Computed values

According to MACE-MPA-0 (machine-learned potential), CoPt5Zn4 in P4/mmm (remark: without LO-TO splitting) has a highest zone-center phonon frequency of 210 cm⁻¹. According to rVV10, C2H6Br5SeTa in Cmc21 (at a pressure of 1 GPa) has a calculated smallest direct gap of 1.779 eV. Measurements on unstrained Ca3SiO (Imma) find a band gap of 0.87 eV (powder, diffuse reflectance). According to LDA, Ca3SiO in Imma (-4.5% equibiaxial strain in (010)) has a calculated band gap of 0.00 eV. At the AM05 level, Ti3Pd5 in P4/mmm (+2.4% strain applied along the [100] axis) shows a calculated band gap of 0.00 eV. As measured, unstrained MnAl (τ, P4/mmm) has an ordered moment of 1.94 μB (for Mn). According to HSE06, MnAl in Pm-3m (+0.8% biaxial strain in the (001) plane) has a density of states within about 0.2 eV of the Fermi level of 0.314 states/eV per atom, a spin polarisation near the Fermi level of -55.33 % and a largest spin moment on one atom of 3.908 μB. At the r2SCAN+rVV10 level, Nb2Sn2S7Se in P3m1 shows a formation energy of -0.86 eV per atom. According to PBEsol, Mo2VTe4 in P-1 has a formation energy of -0.16 eV per atom. According to LDA, Co8Mn3AlGa4 in Pm-3m has a net magnetic moment of 0.77 μB per atom. At the r2SCAN+SOC level, Fe2CrCSn in P4/mmm (+1% equibiaxial strain in (001)) shows a net magnetic moment of 0.94 μB per atom. According to r2SCAN+SOC, La4Pd5In in P4/mmm has a density of states within about 0.2 eV of the Fermi level of 0.693 states/eV per atom. At the PBEsol level, HfFeBC in P4/nmm (+1.5% equibiaxial strain in (001)) (remark: not the ground state) shows an energy relative to the unstrained cell of 7.649 meV/atom and a mean in-plane stress, positive in tension of 7.626 GPa. According to r2SCAN+rVV10, Pb2SnZr3O9 in P4/mmm (on the lattice of Pb2SnTi3O9) (remark: doubtful) has a mean electron effective mass of 0.25 electron masses. At the r2SCAN+D3(BJ) level, Ag4SeF2 in P21/m (remark: doubtful: it includes the strain energy of another functional's geometry) shows a formation energy of -0.68 eV per atom. According to r2SCAN, Mg2SnSe4 in I-42m has an elastic constant C13 of 25.59 GPa, an elastic constant C33 of 38.67 GPa, an elastic constant C44 of 22.07 GPa, a Poisson's ratio (Hill average) of 0.297, a longitudinal speed of sound in a polycrystal of 3.347 km/s and a transverse speed of sound in a polycrystal of 1.800 km/s. At the r2SCAN+SOC level, Cu8SnGe in P422 (+1% strain applied along the [110] axis) shows a density of states within about 0.2 eV of the Fermi level of 0.236 states/eV per atom, an energy relative to the unstrained cell of 0.477 meV/atom and a uniaxial stress, positive in tension of 1.136 GPa. According to r2SCAN+D3(BJ), HgGaSSe in P63mc (cell parameters taken from InGaSSe) has a density of states within about 0.2 eV of the Fermi level of 0.594 states/eV per atom. At the TPSSh level, AgHgS in Ima2 shows a calculated smallest direct gap of 1.649 eV and a median energy of the optical transitions of 4.112 eV. At the LDA level, In2TiN3 in Cmmm shows a density of states within about 0.4 eV of the Fermi level of 0.360 states/eV per atom. At the PET-MAD-S 1.6+D3(BJ) (machine-learned potential) level, Cd2Mg5S4Se3 in R3m shows a bulk modulus of 55 GPa. At the r2SCAN level, MgLaScO4 in Aem2 shows a calculated band gap of 3.96 eV. According to PBEsol, Ge6SnSi3C6 in Pm (-1% equibiaxial strain in (001)) (remark: doubtful: the gap is so narrow that the bands may be inverted) has a hole mass (harmonic mean over directions) of 0.478 m_e. At the PET-OMat-S (machine-learned potential) level, Sc2RuNi in Fm-3m shows a bulk modulus of 123 GPa. According to PBEsol, Pd6Au5Cd in P2/m has a volume of 15.8 Å³ per atom. At the PBEsol level, Ba2TiPbO6 in P4/mmm shows a volume of 14.1 Å³ per atom.